Simulation summary

| crystal | space group | system | functional | remark | result | experimental value |
|---|---|---|---|---|---|---|
| SrAl2Se4 | Cccm | Ge substituting for Al, 1 in 16 | optPBE-vdW | - | calculated largest E<sub>g</sub> near the Fermi energy 1.422 eV; calculated occupied-unoccupied gap 0.202 eV | - |
| bismuth tantalate | Pnc2, no. 30 | neutral O monovacancy (VO) (3-fold site), supercell size: 24 atoms | HSE06 | doubtful | calculated largest E<sub>g</sub> near the Fermi energy 2.115 eV | undoped BiTaO4 (P-1): band gap = 2.77 eV (powder, UV-visible diffuse reflectance) |
| zinc-blende Si<sub>0.5</sub>Ge<sub>0.5</sub> | - | substitutional S on the Ge site (SGe), 1 in every 27 substituted | HSE06 | - | calculated largest E<sub>g</sub> near the Fermi energy 0.276 eV | Si0.5Ge0.5 (alloy, amorphous): optical gap = 1.45 eV (film, hydrogenated a-Si,Ge:H, about 50 at.% Ge, glow discharge, Tauc plot) |
| SiC<sub>2</sub>N<sub>4</sub> | Pn-3m, no. 224 | - | DD-PBE0 | doubtful: the step to a band edge, which was taken from another method's bands, may not hold here | calculated largest E<sub>g</sub> near the Fermi energy 7.373 eV; calculated occupied-unoccupied gap 7.373 eV | - |
| FeSi-type RuGe | - | substitutional Be on the Ru site (BeRu), 6.25% Be substitution | HISS+SOC | - | calculated largest E<sub>g</sub> near the Fermi energy 0.742 eV; calculated occupied-unoccupied gap 0.742 eV | undoped RuGe (B20 cubic, P213): band gap = 0.15 eV (ceramic, electrical resistivity) |
| In4Ga3N7 | Cm | S substituting for N (site 6 of 7), 1 in 21 | HSE06 | - | calculated largest E<sub>g</sub> near the Fermi energy 0.703 eV; calculated occupied-unoccupied gap 0.000 eV | - |
| WMoSe<sub>2</sub>Te<sub>2</sub> | Pmm2, no. 25 | neutral Te monovacancy (VTe) (next to 3 Mo), supercell size: 24 atoms | HSE06 | - | calculated largest E<sub>g</sub> near the Fermi energy 0.379 eV; calculated occupied-unoccupied gap 0.379 eV | - |
| ordered Sn<sub>0.25</sub>Si<sub>0.25</sub>Ge<sub>0.5</sub> | P-4m2, no. 115 | neutral Ge antisite on the Si site (GeSi), supercell size: 32 atoms | r2SCAN | - | calculated largest E<sub>g</sub> near the Fermi energy 0.215 eV; calculated occupied-unoccupied gap 0.215 eV | - |
| montebrasite (LiHAlPO5) | - | - | DD-RSH-CAM | - | calculated largest E<sub>g</sub> near the Fermi energy 10.73 eV; calculated occupied-unoccupied gap 10.73 eV | - |
| Cu<sub>2</sub>GaAlSe<sub>4</sub> | I-42m, no. 121 | substitutional Br on the Se site (BrSe), 1 in every 16 substituted | HSE06 | doubtful | calculated largest E<sub>g</sub> near the Fermi energy 1.005 eV; net magnetic moment of the simulation cell (spin only) 0.000 Bohr magnetons; largest local spin magnetic moment μ<sub>spin</sub> 0.000 Bohr magnetons | undoped CuAl0.5Ga0.5Se2 (alloy): band gap = 2.21 eV (single crystal, 10 K, from A exciton series, wavelength-modulated reflectivity) |
| CdAl<sub>2</sub>S<sub>3</sub>Se | P1, no. 1 | substitutional P on the Se site (PSe), 1 in every 5 substituted | PBEsol | doubtful | calculated largest E<sub>g</sub> near the Fermi energy 1.466 eV | - |
| BaCrP<sub>2</sub>O<sub>7</sub> | P-1, no. 2 | substitutional Au on the Cr site (AuCr), 1 in every 4 substituted | r2SCAN | - | calculated largest E<sub>g</sub> near the Fermi energy 0.737 eV; calculated occupied-unoccupied gap 0.737 eV | - |
| scheelite-type lutetium orthovanadate | - | - | DD-r2SCANH | - | calculated largest E<sub>g</sub> near the Fermi energy 4.826 eV; calculated occupied-unoccupied gap 4.826 eV | LuVO4 (I41/amd): band gap = 3.8 eV (single crystal) |
| Cu<sub>2</sub>SnCl<sub>6</sub> | R3, no. 146 | - | HSE06+D3(BJ) | doubtful | calculated largest E<sub>g</sub> near the Fermi energy 2.408 eV | - |
| MnIn<sub>2</sub>GeO<sub>6</sub> | R3, no. 146 | neutral In antisite on the Mn site (InMn), supercell size: 40 atoms | HISS | doubtful: the moment doesn't fit the electron count, so bands are partly filled on this k-mesh | calculated largest E<sub>g</sub> near the Fermi energy 2.499 eV; calculated occupied-unoccupied gap 0.000 eV; net magnetic moment of the simulation cell (spin only) 15 Bohr magnetons; largest local spin magnetic moment μ<sub>spin</sub> 4.358 Bohr magnetons | - |
| 2H-YCuO<sub>2</sub> | - | substitutional Ce on the Y site (CeY), 1 in every 8 substituted | HSE12 | doubtful | calculated largest E<sub>g</sub> near the Fermi energy 2.928 eV | undoped YCuO2 (phase not stated): optical gap = 3.5 eV |